Simulation summary

Formula; Symmetry; experiment; Method; Computed band gap [eV]
Ca2Zr3O8; Pm, No. 6; -; an optimally tuned hybrid with spin-orbit coupling; 5.99
CsMo3Te6; P21/m, No. 11; -; r²SCAN+rVV10; 0.00
Ba2Lu2S5; Amm2, No. 38; -; HSE06; 1.68
NiAlO2; P63/mmc, No. 194; -; HSE06; 0.00
RbK3O2; P42/mcm, No. 132; -; DD-r²SCANH with spin-orbit coupling; 4.47
RbZr2N3; I4/mmm, No. 139; -; r2SCAN; 1.44
CsY5CoI8; P4/m, No. 83; -; r²SCAN+U+rVV10; 0.27
Ag2BaSiS4; I-42m, No. 121; band gap = 2.32 eV (powder, diffuse reflectance); HSE06; 2.02
vanadium tetrafluoride (VF4); Fdd2, No. 43; -; r²SCAN+U+rVV10; 1.53
TiTa2B4; Immm, No. 71; -; r2SCAN; 0.00
Rb2CuMnCl6; I4/mmm; -; PBE; 0.10
Sr2BiO2(AsO4); Cmc21; -; HSE06; 4.28